{"formula": "HfOS", "sg": "P2_13", "xc": "PBE0@PBE", "calculated band-gap energy [eV]": 4.80}
{"formula": "Sb2Te3", "sg": "Pnma", "case": "ultrathin sheet, thickness 1 layer", "xc": "HSE06@PBE", "remark": "doubtful", "calculated band-gap energy [eV]": 1.20, "expt.": "bulk Sb2Te3 (tetradymite, R-3m): band gap 0.3 eV (298 K)"}
{"formula": "CaAl2SnO6", "sg": "R-3", "xc": "PBEsol", "calculated band-gap energy [eV]": 4.02}
{"formula": "AuIn2", "sg": "Fm-3m", "case": "(111) surface, 7.5 Å film", "xc": "PBEsol", "calculated band-gap energy [eV]": 0.00, "expt.": "bulk AuIn2 (Fm-3m): band gap 0 eV (a metal, no gap)"}
{"formula": "HfPtS4", "sg": "P2/m", "xc": "PBE+D3(BJ)", "calculated band-gap energy [eV]": 0.64}
{"formula": "rh-In2O3", "case": "(0001) face, film thickness 12.1 Å", "xc": "HSE06@PBE", "calculated band-gap energy [eV]": 2.68, "expt.": "bulk In2O3 (corundum (α), R-3c): optical gap 3.7 eV"}
{"formula": "ZrTiSi2", "sg": "Pmn21", "case": "(100) surface, 7.5 Å film", "xc": "PBE", "calculated band-gap energy [eV]": 0.00}
{"formula": "ordered AlP0.6As0.4", "sg": "R3m", "xc": "HSE06", "calculated band-gap energy [eV]": 2.07}